Computed values

SevenNet-l3i5 (machine-learned potential) gives WVGeSi$_{3}$ (P4mm, #99) a bulk modulus B of 209 GPa. PET-OMat-S (machine-learned potential) gives AgAuNi$_{2}$In$_{8}$ (P422, #89) a shear modulus (VRH average) of 13.81 GPa, a VRH-averaged elastic modulus E of 38.72 GPa, a C11 of 92.62 GPa, a C12 of 52.27 GPa, a C13 of 51.18 GPa and a C33 of 96.00 GPa. PBE predicts that half-Heusler LuNiSb (F-43m) has a theoretical bandgap energy of 0.23 eV. PET-OMat-S (machine-learned potential) predicts that Al$_{5}$P$_{4}$As (I$\bar{4}$, #82) has a ΔE$_{f}$ of -0.60 eV per atom. PBEsol gives RuIrGeSi (P4mm) (+1% biaxial strain in the (001) plane, other dimensions held) a N(E) within ~0.2 eV of E$_{F}$ of 0.519 states/eV per atom, an average band velocity magnitude at E$_{F}$ of 4.564 10⁵ m/s, a strain energy E$_{s}$ of 4.319 meV per atom and a mean in-plane stress σ$_{∥}$ (positive = tensile) of 5.031 GPa. CHGNet 0.3.0 (machine-learned potential) predicts that rock-salt CrN (remark: not the ground state) has a shear modulus (VRH average) of 44.74 GPa, a VRH-averaged elastic modulus E of 122.9 GPa, a C11 of 264.7 GPa, a C12 of 111.2 GPa, a C44 of 30.68 GPa and a Poisson's ratio (Voigt–Reuss–Hill average) of 0.374. As measured, CrN (Fm-3m) has a Young's modulus of 400 GPa (B1-NaCl). As measured, CrN (Fm-3m) has a C11 of 540 GPa (film, X-ray diffraction strain analysis of a polycrystalline coating) and a Poisson's ratio of 0.22 (film). PBEsol gives Ta$_{2}$TiC$_{3}$ (P$\bar{3}$m1, #164) (-3% uniaxial strain along [0001]) a theoretical bandgap energy of 0.00 eV. r2SCAN predicts that C15 HfMo$_{2}$ (-0.5% uniaxial strain along [110]) has a N(E) within ~0.2 eV of E$_{F}$ of 0.487 states/eV per atom, a strain energy E$_{s}$ of 0.316 meV per atom and a uniaxial stress (+ tensile, − compressive) of -1.037 GPa. PBEsol predicts that HfZr$_{5}$N$_{6}$ (C2/m, #12) (+1.5% uniaxial strain along [010]) has an a-axis lattice constant of 5.546 Å, a unit cell dimension b of 9.789 Å, a lattice parameter c of 5.547 Å, a calculated density of 8.421 g/cm3, an average nearest-neighbor distance of 2.253 Å and a minimum distance from Zr to its nearest neighbors of 2.267 Å. EAM (force field) gives CsCl-type TiFe (+1.2% biaxial strain in the (001) plane) a strain energy E$_{s}$ of 1.597 meV per atom and a mean in-plane stress σ$_{∥}$ (positive = tensile) of 1.540 GPa. r2SCAN gives SrTiO3 (Amm2) (+1.6% uniaxial strain along [100], other dimensions held) a theoretical direct band gap of 2.757 eV. Experiment gives unstrained SrTiO3 (cubic perovskite, Pm-3m) a smallest direct gap of 3.75 eV. PBEsol predicts that Ba2FeNbO6 (P4/mmm) (remark: not the ground state) has a magnetic moment of 0.41 μB per atom. LDA predicts that CePtIn (P-62m) (+1% biaxial strain in the (0001) plane) has a N(E) within ~0.2 eV of E$_{F}$ of 1.572 states/eV per atom, a strain energy E$_{s}$ of 1.509 meV per atom and a mean in-plane stress σ$_{∥}$ (positive = tensile) of 0.936 GPa. optB88-vdW gives Mo$_{3}$CB$_{2}$ (Amm2, #38) (on the lattice of Ta3CB2) a N(E) within ~0.4 eV of E$_{F}$ of 0.548 states/eV per atom. PBE gives VAlO$_{3}$ (R32, #155) a N(E) within ~0.2 eV of E$_{F}$ of 0.508 states/eV per atom, an electron spin polarization in an energy window around E$_{F}$ of 100 % and a maximum spin magnetic moment on a single atom of 2.145 μ_B. PBEsol gives Ge$_{2}$BiSb$_{3}$Te$_{8}$ (Cm, #8) (-3% uniaxial strain along [010]) a strain energy E$_{s}$ of 3.027 meV per atom and a uniaxial stress (+ tensile, − compressive) of -1.295 GPa. PET-OMat-S (machine-learned potential) gives TaCoSi$_{2}$ (Pmmm, #47) a ΔE$_{f}$ of -0.22 eV per atom. PBE gives La$_{2}$Ag$_{4}$LiMg (P4/mmm, #123) a mean atomic volume of 24.0 A^3/atom. PBEsol gives GeSi$_{2}$O$_{6}$ (C222, #21) (+1% uniaxial strain along [100], other dimensions held) a m$_{e}$* of 0.54 m0. HSEsol gives a sheet of HfSSe an electron affinity of 5.06 eV. vdW-DF2 gives CaHfPt$_{10}$ (P6/mmm, #191) a N(E) within ~0.4 eV of E$_{F}$ of 0.753 states/eV per atom. LDA predicts that SrLaC$_{12}$ (P4/mmm, #123) (remark: doubtful: it includes the strain energy of another functional's geometry) has a ΔE$_{f}$ of 1.61 eV per atom. PBE predicts that VZr$_{2}$N$_{3}$ (P$\bar{3}$m1, #164) (remark: doubtful) has a calculated density of 6.935 g/cm3, an average nearest-neighbor distance of 2.202 Å, an a-axis lattice constant of 3.169 Å, a lattice parameter c of 7.583 Å and a V-site bond length averaged over the 6 nearest neighbours of 2.149 Å. SevenNet-l3i5 (machine-learned potential) predicts that lautite (CuAsS) (Pnma, #62) has a mean atomic volume of 19.9 A^3/atom. In the lab, it shows a volume of 19.35 Å³/atom (298 K, diffraction).